Computed values

| crystal | space group | case | theory | remark | result | experiment |
|---|---|---|---|---|---|---|
| zircon-type ThGeO4 | - | temperature: 300 | DFT-HSE06 | - | largest principal value of the lattice thermal conductivity tensor at room temperature (HSE06, phonon BTE) 12.67 W m⁻¹ K⁻¹; mean phonon thermal conductivity κph at room temperature for isotopically pure material (Boltzmann transport, HSE06) 11.47 W m⁻¹ K⁻¹; fraction of the scattering of heat-carrying phonons arising from four-phonon (4ph) processes in an HSE06 Boltzmann transport calculation at room temperature 4.0 %; phonon mean free path at which the normalized cumulative κL reaches 0.5 (BTE with HSE06, T = 300 K) 60.7 nm; a-axis lattice thermal conductivity at room temperature (BTE, HSE06) 10.81 W m⁻¹ K⁻¹; HSE06 phonon thermal conductivity in the b direction at room temperature from Boltzmann transport theory 10.81 W m⁻¹ K⁻¹ | - |
| AgGa2AsSe2 | I-4m2 | temperature: 300 | DFT-HSE06 | - | largest principal value of the lattice thermal conductivity tensor at room temperature (HSE06, phonon BTE) 3.11 W m⁻¹ K⁻¹; mean phonon thermal conductivity κph at room temperature for isotopically pure material (Boltzmann transport, HSE06) 2.58 W m⁻¹ K⁻¹; fraction of the scattering of heat-carrying phonons arising from four-phonon (4ph) processes in an HSE06 Boltzmann transport calculation at room temperature 21.8 %; phonon mean free path at which the normalized cumulative κL reaches 0.5 (BTE with HSE06, T = 300 K) 21.0 nm; a-axis lattice thermal conductivity at room temperature (BTE, HSE06) 3.11 W m⁻¹ K⁻¹; HSE06 phonon thermal conductivity in the b direction at room temperature from Boltzmann transport theory 3.11 W m⁻¹ K⁻¹ | - |
| Zn2GeO4 | Pnma | - | DFT-HSE06 | - | largest principal value of the lattice thermal conductivity tensor at room temperature (HSE06, phonon BTE) 14.59 W m⁻¹ K⁻¹ | - |
| orthorhombic Hg2CdTe2S | Cmc21, orthorhombic | temperature: 300 | DFT-HSE06 | - | largest principal value of the lattice thermal conductivity tensor at room temperature (HSE06, phonon BTE) 1.09 W m⁻¹ K⁻¹; mean phonon thermal conductivity κph at room temperature for isotopically pure material (Boltzmann transport, HSE06) 0.97 W m⁻¹ K⁻¹; fraction of the scattering of heat-carrying phonons arising from four-phonon (4ph) processes in an HSE06 Boltzmann transport calculation at room temperature 32.9 %; phonon mean free path at which the normalized cumulative κL reaches 0.5 (BTE with HSE06, T = 300 K) 72.0 nm; a-axis lattice thermal conductivity at room temperature (BTE, HSE06) 0.94 W m⁻¹ K⁻¹; HSE06 phonon thermal conductivity in the b direction at room temperature from Boltzmann transport theory 0.88 W m⁻¹ K⁻¹ | - |
| alpha-ZnP2O6 | - | temperature: 300 | DFT-HSE06 | - | largest principal value of the lattice thermal conductivity tensor at room temperature (HSE06, phonon BTE) 6.63 W m⁻¹ K⁻¹; mean phonon thermal conductivity κph at room temperature for isotopically pure material (Boltzmann transport, HSE06) 3.43 W m⁻¹ K⁻¹; fraction of the scattering of heat-carrying phonons arising from four-phonon (4ph) processes in an HSE06 Boltzmann transport calculation at room temperature 17.2 %; phonon mean free path at which the normalized cumulative κL reaches 0.5 (BTE with HSE06, T = 300 K) 5.2 nm; a-axis lattice thermal conductivity at room temperature (BTE, HSE06) 2.02 W m⁻¹ K⁻¹; HSE06 phonon thermal conductivity in the b direction at room temperature from Boltzmann transport theory 1.83 W m⁻¹ K⁻¹ | - |
| monoclinic Ag2MgSiSeS3 | Cm, monoclinic | temperature: 300 | DFT-HSE06 | - | largest principal value of the lattice thermal conductivity tensor at room temperature (HSE06, phonon BTE) 1.55 W m⁻¹ K⁻¹; mean phonon thermal conductivity κph at room temperature for isotopically pure material (Boltzmann transport, HSE06) 1.29 W m⁻¹ K⁻¹; fraction of the scattering of heat-carrying phonons arising from four-phonon (4ph) processes in an HSE06 Boltzmann transport calculation at room temperature 21.0 %; phonon mean free path at which the normalized cumulative κL reaches 0.5 (BTE with HSE06, T = 300 K) 21.4 nm; a-axis lattice thermal conductivity at room temperature (BTE, HSE06) 1.21 W m⁻¹ K⁻¹; HSE06 phonon thermal conductivity in the b direction at room temperature from Boltzmann transport theory 1.55 W m⁻¹ K⁻¹ | - |
| rhombohedral PbGe(BO3)2 | R-3, rhombohedral | - | DFT-HSE06 | - | largest principal value of the lattice thermal conductivity tensor at room temperature (HSE06, phonon BTE) 5.90 W m⁻¹ K⁻¹ | - |
| tetragonal Ca3Al2O6 | I4/mmm, tetragonal | - | DFT-HSE06 | - | largest principal value of the lattice thermal conductivity tensor at room temperature (HSE06, phonon BTE) 8.06 W m⁻¹ K⁻¹ | - |
| trigonal La2SeS2 | P-3m1, trigonal | temperature: 300 | HSE06+D3 | - | largest principal value of the lattice thermal conductivity tensor at room temperature (HSE06, phonon BTE) 5.01 W m⁻¹ K⁻¹; mean phonon thermal conductivity κph at room temperature for isotopically pure material (Boltzmann transport, HSE06) 4.49 W m⁻¹ K⁻¹; fraction of the scattering of heat-carrying phonons arising from four-phonon (4ph) processes in an HSE06 Boltzmann transport calculation at room temperature 7.0 %; phonon mean free path at which the normalized cumulative κL reaches 0.5 (BTE with HSE06, T = 300 K) 33.6 nm; a-axis lattice thermal conductivity at room temperature (BTE, HSE06) 4.20 W m⁻¹ K⁻¹; HSE06 phonon thermal conductivity in the b direction at room temperature from Boltzmann transport theory 4.20 W m⁻¹ K⁻¹ | - |
| antiperovskite Ca3SnO | Pm-3m | temperature: 300 | DFT-HSE06 | - | largest principal value of the lattice thermal conductivity tensor at room temperature (HSE06, phonon BTE) 6.25 W m⁻¹ K⁻¹; mean phonon thermal conductivity κph at room temperature for isotopically pure material (Boltzmann transport, HSE06) 6.39 W m⁻¹ K⁻¹; fraction of the scattering of heat-carrying phonons arising from four-phonon (4ph) processes in an HSE06 Boltzmann transport calculation at room temperature 10.2 %; phonon mean free path at which the normalized cumulative κL reaches 0.5 (BTE with HSE06, T = 300 K) 12.2 nm; a-axis lattice thermal conductivity at room temperature (BTE, HSE06) 6.25 W m⁻¹ K⁻¹; HSE06 phonon thermal conductivity in the b direction at room temperature from Boltzmann transport theory 6.25 W m⁻¹ K⁻¹ | Ca3SnO (Pm-3m): thermal conductivity = 1.7 W/(m K) (polycrystal, doped, 290 K, four-contact measurement) |
| stannite Cu2ZnSiTe4 | I-42m, tetragonal | temperature: 300 | DFT-HSE06 | - | largest principal value of the lattice thermal conductivity tensor at room temperature (HSE06, phonon BTE) 7.77 W m⁻¹ K⁻¹; mean phonon thermal conductivity κph at room temperature for isotopically pure material (Boltzmann transport, HSE06) 7.39 W m⁻¹ K⁻¹; fraction of the scattering of heat-carrying phonons arising from four-phonon (4ph) processes in an HSE06 Boltzmann transport calculation at room temperature 15.0 %; phonon mean free path at which the normalized cumulative κL reaches 0.5 (BTE with HSE06, T = 300 K) 130.0 nm; a-axis lattice thermal conductivity at room temperature (BTE, HSE06) 7.77 W m⁻¹ K⁻¹; HSE06 phonon thermal conductivity in the b direction at room temperature from Boltzmann transport theory 7.77 W m⁻¹ K⁻¹ | - |
| Mg2NiNb2O8 | C2/c | temperature: 300 | DFT-HSE06 | without scattering by spins | largest principal value of the lattice thermal conductivity tensor at room temperature (HSE06, phonon BTE) 6.51 W m⁻¹ K⁻¹; mean phonon thermal conductivity κph at room temperature for isotopically pure material (Boltzmann transport, HSE06) 5.36 W m⁻¹ K⁻¹; a-axis lattice thermal conductivity at room temperature (BTE, HSE06) 4.71 W m⁻¹ K⁻¹; HSE06 phonon thermal conductivity in the b direction at room temperature from Boltzmann transport theory 4.97 W m⁻¹ K⁻¹; κL along c at room temperature (HSE06, phonon BTE) 6.34 W m⁻¹ K⁻¹ | - |
| orthorhombic CaMg(AsO4)(OH) | P212121, orthorhombic | temperature: 300 | DFT-HSE06 | - | largest principal value of the lattice thermal conductivity tensor at room temperature (HSE06, phonon BTE) 2.82 W m⁻¹ K⁻¹; mean phonon thermal conductivity κph at room temperature for isotopically pure material (Boltzmann transport, HSE06) 2.62 W m⁻¹ K⁻¹; fraction of the scattering of heat-carrying phonons arising from four-phonon (4ph) processes in an HSE06 Boltzmann transport calculation at room temperature 9.5 %; phonon mean free path at which the normalized cumulative κL reaches 0.5 (BTE with HSE06, T = 300 K) 15.6 nm; a-axis lattice thermal conductivity at room temperature (BTE, HSE06) 2.66 W m⁻¹ K⁻¹; HSE06 phonon thermal conductivity in the b direction at room temperature from Boltzmann transport theory 2.29 W m⁻¹ K⁻¹ | - |
| orthorhombic KCuHfSe3 | Cmcm, orthorhombic | temperature: 300 | DFT-HSE06 | - | largest principal value of the lattice thermal conductivity tensor at room temperature (HSE06, phonon BTE) 2.37 W m⁻¹ K⁻¹; mean phonon thermal conductivity κph at room temperature for isotopically pure material (Boltzmann transport, HSE06) 1.58 W m⁻¹ K⁻¹; fraction of the scattering of heat-carrying phonons arising from four-phonon (4ph) processes in an HSE06 Boltzmann transport calculation at room temperature 14.6 %; phonon mean free path at which the normalized cumulative κL reaches 0.5 (BTE with HSE06, T = 300 K) 12.1 nm; a-axis lattice thermal conductivity at room temperature (BTE, HSE06) 2.37 W m⁻¹ K⁻¹; HSE06 phonon thermal conductivity in the b direction at room temperature from Boltzmann transport theory 0.45 W m⁻¹ K⁻¹ | - |
| wurtsalt ZnZrN2 | - | - | DFT-HSE06 | - | largest principal value of the lattice thermal conductivity tensor at room temperature (HSE06, phonon BTE) 9.42 W m⁻¹ K⁻¹ | - |
| GaAs | - | - | DFT-HSE06 | - | largest principal value of the lattice thermal conductivity tensor at room temperature (HSE06, phonon BTE) 45.05 W m⁻¹ K⁻¹ | - |
| Hf(SO4)2 | Pnma | temperature: 300 | DFT-HSE06 | - | largest principal value of the lattice thermal conductivity tensor at room temperature (HSE06, phonon BTE) 1.57 W m⁻¹ K⁻¹; mean phonon thermal conductivity κph at room temperature for isotopically pure material (Boltzmann transport, HSE06) 1.31 W m⁻¹ K⁻¹; fraction of the scattering of heat-carrying phonons arising from four-phonon (4ph) processes in an HSE06 Boltzmann transport calculation at room temperature 29.7 %; phonon mean free path at which the normalized cumulative κL reaches 0.5 (BTE with HSE06, T = 300 K) 9.1 nm; a-axis lattice thermal conductivity at room temperature (BTE, HSE06) 1.13 W m⁻¹ K⁻¹; HSE06 phonon thermal conductivity in the b direction at room temperature from Boltzmann transport theory 1.57 W m⁻¹ K⁻¹ | - |
| tetragonal AgGa5Se8 | P-42m, tetragonal | - | DFT-HSE06 | - | largest principal value of the lattice thermal conductivity tensor at room temperature (HSE06, phonon BTE) 4.10 W m⁻¹ K⁻¹ | - |
| MgZnSnO4 | Imma | - | DFT-HSE06 | - | largest principal value of the lattice thermal conductivity tensor at room temperature (HSE06, phonon BTE) 23.07 W m⁻¹ K⁻¹ | - |
| tetragonal ordered Ga0.5Al0.5Sb | P-4m2, tetragonal | - | DFT-HSE06 | - | largest principal value of the lattice thermal conductivity tensor at room temperature (HSE06, phonon BTE) 47.09 W m⁻¹ K⁻¹ | - |
| Na5TaO5 | C2/c | temperature: 300 | DFT-HSE06 | - | largest principal value of the lattice thermal conductivity tensor at room temperature (HSE06, phonon BTE) 3.40 W m⁻¹ K⁻¹; mean phonon thermal conductivity κph at room temperature for isotopically pure material (Boltzmann transport, HSE06) 2.77 W m⁻¹ K⁻¹; fraction of the scattering of heat-carrying phonons arising from four-phonon (4ph) processes in an HSE06 Boltzmann transport calculation at room temperature 7.7 %; phonon mean free path at which the normalized cumulative κL reaches 0.5 (BTE with HSE06, T = 300 K) 19.3 nm; a-axis lattice thermal conductivity at room temperature (BTE, HSE06) 3.17 W m⁻¹ K⁻¹; HSE06 phonon thermal conductivity in the b direction at room temperature from Boltzmann transport theory 2.27 W m⁻¹ K⁻¹ | - |
| spinel Mg2SiO4 | - | temperature: 300 | DFT-HSE06 | - | largest principal value of the lattice thermal conductivity tensor at room temperature (HSE06, phonon BTE) 30.25 W m⁻¹ K⁻¹; mean phonon thermal conductivity κph at room temperature for isotopically pure material (Boltzmann transport, HSE06) 31.30 W m⁻¹ K⁻¹; fraction of the scattering of heat-carrying phonons arising from four-phonon (4ph) processes in an HSE06 Boltzmann transport calculation at room temperature 3.6 %; phonon mean free path at which the normalized cumulative κL reaches 0.5 (BTE with HSE06, T = 300 K) 56.4 nm; a-axis lattice thermal conductivity at room temperature (BTE, HSE06) 30.25 W m⁻¹ K⁻¹; HSE06 phonon thermal conductivity in the b direction at room temperature from Boltzmann transport theory 30.25 W m⁻¹ K⁻¹ | Mg2SiO4 (forsterite, Pnma): thermal conductivity = 3 W/(m K) (ceramic, 298 K) |
| rhombohedral Li3BiS3 | R-3, rhombohedral | - | DFT-HSE06 | - | largest principal value of the lattice thermal conductivity tensor at room temperature (HSE06, phonon BTE) 1.76 W m⁻¹ K⁻¹ | - |
| tetragonal AgHg2InS4 | I-42m, tetragonal | temperature: 300 | DFT-HSE06 | - | largest principal value of the lattice thermal conductivity tensor at room temperature (HSE06, phonon BTE) 1.07 W m⁻¹ K⁻¹; mean phonon thermal conductivity κph at room temperature for isotopically pure material (Boltzmann transport, HSE06) 1.06 W m⁻¹ K⁻¹; fraction of the scattering of heat-carrying phonons arising from four-phonon (4ph) processes in an HSE06 Boltzmann transport calculation at room temperature 36.9 %; phonon mean free path at which the normalized cumulative κL reaches 0.5 (BTE with HSE06, T = 300 K) 39.9 nm; a-axis lattice thermal conductivity at room temperature (BTE, HSE06) 1.07 W m⁻¹ K⁻¹; HSE06 phonon thermal conductivity in the b direction at room temperature from Boltzmann transport theory 1.07 W m⁻¹ K⁻¹ | - |
| orthorhombic RbLaF4 | Pnma, orthorhombic | - | DFT-HSE06 | - | largest principal value of the lattice thermal conductivity tensor at room temperature (HSE06, phonon BTE) 2.27 W m⁻¹ K⁻¹ | - |
| MgTiV(PO4)3 | R3c | temperature: 300 | DFT-HSE06 | without scattering by spins | largest principal value of the lattice thermal conductivity tensor at room temperature (HSE06, phonon BTE) 3.72 W m⁻¹ K⁻¹; mean phonon thermal conductivity κph at room temperature for isotopically pure material (Boltzmann transport, HSE06) 3.55 W m⁻¹ K⁻¹; a-axis lattice thermal conductivity at room temperature (BTE, HSE06) 3.23 W m⁻¹ K⁻¹; HSE06 phonon thermal conductivity in the b direction at room temperature from Boltzmann transport theory 3.72 W m⁻¹ K⁻¹; κL along c at room temperature (HSE06, phonon BTE) 3.40 W m⁻¹ K⁻¹ | - |
| orthorhombic La3AlO6 | Cmc21, orthorhombic | temperature: 300 | DFT-HSE06 | - | largest principal value of the lattice thermal conductivity tensor at room temperature (HSE06, phonon BTE) 3.72 W m⁻¹ K⁻¹; mean phonon thermal conductivity κph at room temperature for isotopically pure material (Boltzmann transport, HSE06) 2.67 W m⁻¹ K⁻¹; fraction of the scattering of heat-carrying phonons arising from four-phonon (4ph) processes in an HSE06 Boltzmann transport calculation at room temperature 8.2 %; phonon mean free path at which the normalized cumulative κL reaches 0.5 (BTE with HSE06, T = 300 K) 32.2 nm; a-axis lattice thermal conductivity at room temperature (BTE, HSE06) 2.47 W m⁻¹ K⁻¹; HSE06 phonon thermal conductivity in the b direction at room temperature from Boltzmann transport theory 1.81 W m⁻¹ K⁻¹ | - |
| Mg5SeS4 | I4/mmm | - | DFT-HSE06 | - | largest principal value of the lattice thermal conductivity tensor at room temperature (HSE06, phonon BTE) 7.88 W m⁻¹ K⁻¹; increase in lattice thermal conductivity on isotopic purification at room temperature (HSE06) 1.99 % | - |
| rhombohedral ordered Cd0.8Zn0.2Te | R3m, rhombohedral | - | DFT-HSE06 | - | largest principal value of the lattice thermal conductivity tensor at room temperature (HSE06, phonon BTE) 4.63 W m⁻¹ K⁻¹ | - |
| monoclinic CuInSeS | Cc, monoclinic | temperature: 300 | DFT-HSE06 | - | largest principal value of the lattice thermal conductivity tensor at room temperature (HSE06, phonon BTE) 6.60 W m⁻¹ K⁻¹; mean phonon thermal conductivity κph at room temperature for isotopically pure material (Boltzmann transport, HSE06) 6.04 W m⁻¹ K⁻¹; fraction of the scattering of heat-carrying phonons arising from four-phonon (4ph) processes in an HSE06 Boltzmann transport calculation at room temperature 16.3 %; phonon mean free path at which the normalized cumulative κL reaches 0.5 (BTE with HSE06, T = 300 K) 257.3 nm; a-axis lattice thermal conductivity at room temperature (BTE, HSE06) 6.09 W m⁻¹ K⁻¹; HSE06 phonon thermal conductivity in the b direction at room temperature from Boltzmann transport theory 5.41 W m⁻¹ K⁻¹ | - |
| monoclinic ordered Ga0.75Al0.25N | Pm, monoclinic | - | DFT-HSE06 | - | largest principal value of the lattice thermal conductivity tensor at room temperature (HSE06, phonon BTE) 167.75 W m⁻¹ K⁻¹; HSE06 lattice thermal conductivity for 50 nm grains normalized to the bulk value at room temperature 16.3 % | - |
| stishovite (SiO2) | P42/mnm, tetragonal | - | DFT-HSE06 | - | largest principal value of the lattice thermal conductivity tensor at room temperature (HSE06, phonon BTE) 125.69 W m⁻¹ K⁻¹ | - |